At the r²SCAN level, rhombohedral FePd2Sc4Zn (R-3m) shows a cell volume per atom of 17.3 A^3/atom.
At the BEEF-vdW level, C12H36Cl12O6S6Tc3 (P-1) (at 3 GPa) shows a cell volume per atom of 12.2 A^3/atom.
At the r2SCAN+D3(BJ) level, triclinic C6H6In2F2O4 (P-1) shows a cell volume per atom of 10.7 A^3/atom.
At the PBEsol level, monoclinic Ca2Ga4LaSi4Y (C2/m) shows a cell volume per atom of 20.8 A^3/atom.
According to PET-OMat-S+D3(BJ) (machine-learned potential), monoclinic NaO7ScV2 (C2) has a cell volume per atom of 13.9 A^3/atom.
According to SevenNet-0 (machine-learned potential), monoclinic AgHf4Pt3 (Pm) has a cell volume per atom of 19.3 A^3/atom.
At the MACE-MPA-0+D3(BJ) (machine-learned potential) level, monoclinic C5H5NO3S (P21/c) (1.5 GPa) shows a cell volume per atom of 9.5 A^3/atom. In experiments on C5H5NO3S (P21/c) at ambient pressure, the volume is 10.26 Å³/atom (298 K, diffraction).
At the MACE-MPA-0 (machine-learned potential) level, tetragonal AlGe2Ni7 (I4/mmm) (under biaxial strain of +0.75% in the (001) plane) shows a cell volume per atom of 12.8 A^3/atom.
At the PET-OMat-S+D3(BJ) (machine-learned potential) level, Ga4SbAs3 (Pm) shows a cell volume per atom of 24.4 A^3/atom.
At the r2SCAN+D3(BJ) level, RuO4 (C2/c) shows a cell volume per atom of 14.5 A^3/atom.
According to HSE06+D3, orthorhombic Cl (Cmce) has a cell volume per atom of 31.6 A^3/atom. Experimentally, it has a volume of 28.86 Å³/atom (113 K, diffraction).
According to LDA, cubic Rh3Ti (Pm-3m) has a cell volume per atom of 13.5 A^3/atom. In experiments on it, the volume is 13.96 Å³/atom (diffraction).